First-principles data

C₅H₄N₂O₂ (space group P2₁/m, No. 11), pressure: 1 GPa | r2SCAN+D3(BJ)-ATM | theoretical direct band gap 3.073 eV
AlSe₂ (space group P1̄, No. 2) | HSE06+D3 | theoretical direct band gap 1.901 eV | GH 10.00 GPa | Young's modulus E in the Hill approximation 24.73 GPa | VRH Poisson's ratio 0.236
Ni₇PtSn₈ (space group P3̄m1, No. 164), -2.25% uniaxial strain parallel to [11̄00] | SOGGA | D(E) averaged from about 0.4 eV below to about 0.4 eV above EF 0.465 states/eV per atom
Y₂VNiO₆ (space group R3̄, No. 148) | MACE-MPA-0 (machine-learned potential) | atomic volume 11.6 Å^3/atom
L12 AgCu₃ (space group Pm3̄m, No. 221) | r2SCAN | atomic volume 12.9 Å^3/atom
VTi₂Si₂C₅ (space group P3m1, No. 156), -1.5% isotropic strain within the (112̄0) plane | HSE06 | theoretical VBM–CBM gap 0.00 eV
C₁₂H₉NOS₂ (space group P2₁/c, No. 14), pressure: 2 GPa | HISS | effective mass of electrons 3.38 m₀
MgHfPtZn (space group P4/nmm, No. 129) | HSE06 | theoretical VBM–CBM gap 0.00 eV
CuAu-type copper indium disulfide, -1.6% isotropic strain within the (001) plane | r2SCAN | atomic volume 21.0 Å^3/atom; vs lab value: unstrained CuInS2 (I-42d): volume = 21.20 Å³/atom (diffraction)
Ba₂Au₂Zn (space group C2/m, No. 12), -0.8% isotropic strain within the (001) plane | r2SCAN | maximum first-shell bond length around barium 3.574 Å | strain perpendicular to the (001) plane 1.100 %
SrTlO6I (space group P312), -3% uniaxial strain along [1-100] | r2SCAN | strain energy per atom 4.503 meV atom⁻¹ | σ_uniaxial (tensile > 0) -3.014 GPa
CdGaSbSe (space group R3m, No. 160) | LDA (remark: doubtful: it includes the strain energy of another functional's geometry) | formation energy -0.32 eV per atom